We ran GGA-PBEsol on Al3AsGaP3 in #38 (remark: doubtful) and found that its static dielectric constant is 11.4.
When a neutral germanium vacancy in Ge2Si4W3 in #139 (36-atom supercell) is calculated with r2SCAN meta-GGA, the density of states within about 0.4 eV of the Fermi level is 0.269 states/eV per atom.
We ran r2SCAN meta-GGA on neutral hydrogen at an interstitial site in SiSn in #1 (32-atom cell, Si-rich growth conditions) (remark: doubtful: it includes the strain energy of another functional's geometry) and found that its formation energy is 1.13 eV.
We ran r2SCAN meta-GGA on the (010) surface of MgCdZn2O4 in Amm2 (7.9 Å film) and found that its work function is 5.57 eV.
We ran GGA-PBE on the (10-10) facet of NiAs-type PtSb in #194 (thickness t = 14.6 Å) and found that its surface energy is 0.54 J/m².
We ran PBE+D3(BJ) on the (100) facet of CdPbSe2 in #31 (thickness t = 8.1 Å) and found that its ionization potential is 5.18 eV.
When the (100) facet of AsCa2 in #139 (thickness t = 6.9 Å) is calculated with SevenNet-l3i5+D3(BJ) (machine-learned potential), the surface energy is 0.64 J/m².
We ran EAM (force field) on the (10-10) facet of Mo2W in #164 (thickness t = 3.8 Å) and found that its surface energy is 2.61 J/m².
We ran MACE-MPA-0 (machine-learned potential) on LiGaAsI in R3m and found that its lowest optical phonon at the zone centre (negative if imaginary) is 43.25 cm⁻¹.
We ran GGA-PBE on Cl6Tl2W in #225 (remark: doubtful) and found that its density of states within about 0.4 eV of the Fermi level is 0.768 states/eV per atom.
We ran AM05 on a neutral oxygen vacancy (site 1 of 4) in Hf3O8Zr in #47 (24-atom host supercell, chemical potentials taken from the elemental phases) and found that its formation energy is 7.11 eV.
We ran r2SCAN meta-GGA on B1 INa and found that its calculated band gap is 4.45 eV. As measured, it has an optical gap of 5.6 eV (lowest absorption peak).
When C3Ge2Si6Sn in #8 is calculated with MACE-MPA-0 (machine-learned potential), the volume is 16.4 Å³ per atom.
When the (100) facet of HfO4Ti in #12 (thickness t = 12.2 Å) is calculated with B3LYP, the calculated smallest direct gap is 4.062 eV.
When the (11-20) facet of CGeSi2 in #156 (thickness t = 8.7 Å) is calculated with RPBE (remark: doubtful: it includes the strain energy of another functional's geometry), the surface energy is 0.09 J/m².
When a neutral Cu vacancy in ThCu2Si2 in I4/mmm (25-atom cell, from the pure elements) is calculated with r2SCAN meta-GGA, the formation energy is 0.95 eV.
We ran GGA-PBE on Ta substituting for Hf (site 2 of 2) in Hf3ZrC4 in R-3m (1 in 12) and found that its lattice constant a is 3.288 Å, its lattice constant c is 32.23 Å, its mean distance from the doped site to its 6 nearest neighbours is 2.279 Å and its change in volume per atom is -0.815 %.
We ran DFT-LDA on SSeTi in #156 and found that its formation energy is -1.37 eV per atom.
When AlCoRuTa in #99 is calculated with MACE-MPA-0 (machine-learned potential), the elastic constant C44 is 94.70 GPa, the Poisson's ratio (Hill average) is 0.311, the longitudinal speed of sound in a polycrystal is 5.671 km/s, the transverse speed of sound in a polycrystal is 2.971 km/s and the elastic Debye temperature is 410.6 K.
We ran r2SCAN+rVV10 on Pb2SnSe3 in P-3m1 and found that its volume is 28.2 Å³ per atom.
We ran MACE-MPA-0+D3(BJ) (machine-learned potential) on a neutral Zn-on-Cd antisite in CdZnSn2O6 in R3 (40-atom cell, from the pure elements) and found that its formation energy is -0.24 eV.
We ran PBE+D3(BJ) on an ultrathin sheet of S8Sn3V in #164 (1-layer-thick film) and found that its lattice constant a is 7.198 Å.
We ran GGA-PBEsol on C5Si3Ta2 in #119 and found that its lattice constant a is 3.186 Å and its lattice constant c is 23.36 Å.
When neutral cobalt on the silicon site in fluorite-type CoSi2 in #225 (24-atom cell, Si-rich growth conditions) is calculated with GGA-PBEsol, the formation energy is 2.92 eV.
We ran GGA-PBE on a neutral aluminum vacancy in AlN4Sc3 in #166 (32-atom supercell) (remark: doubtful: the moment doesn't fit the electron count, so bands are partly filled on this k-mesh) and found that its net spin moment of the cell is 1.482 μB and its largest spin moment on one atom is 0.255 μB.
We ran r2SCAN+D3(BJ)-ATM on the (11-20) surface of KO3Br in R3m (8.9 Å film) and found that its surface energy is 0.27 J/m².
We ran r2SCAN meta-GGA on germanium substituting for phosphorus in AsGaInP in #160 (substitution level 1/7) and found that its substitution energy is 1.82 eV.
We ran GGA-PBEsol on the (001) facet of face-centered cubic Pd (thickness t = 11.7 Å) and found that its work function is 5.27 eV. In experiments on Pd (Fm-3m), the work function is 5.12 eV (given as chemical potential of solid metal).
When spinel Al2MgS4 is calculated with GGA-PBEsol, the density is 2.622 g/cm³, the mean distance to the nearest neighbour is 2.413 Å, the lattice constant a is 10.15 Å and the mean distance from Mg to its 4 nearest neighbours is 2.408 Å.
When the (11-20) facet of wurtzite CdSe in #186 (thickness t = 8.6 Å) is calculated with HSE06@PBE, the calculated smallest direct gap is 2.305 eV. In experiments on bulk CdSe (hexagonal, P63mc), the band gap is 1.7 eV.
We ran rSCAN on the (11-20) facet of BeO2Zn in #156 (thickness t = 7.4 Å) and found that its calculated smallest direct gap is 2.929 eV.
We ran WC on the (010) surface of Ga3AlN4 in Cm (4.8 Å film) and found that its electron affinity is 4.12 eV.